DFT results

Compound; Space group; Method; Volume [Å³ per atom]; experiment
Hf6RuBi2; P-62m; DFT-r2SCAN; 21.8; -
cubic LiNiAlSi; F-43m; DFT-r2SCAN; 11.7; -
rhombohedral lead molybdenum sulfide; R-3; DFT-r2SCAN; 19.2; volume 18.63 Å³/atom (diffraction)
orthorhombic PaNi; Cmcm; DFT-r2SCAN; 18.3; -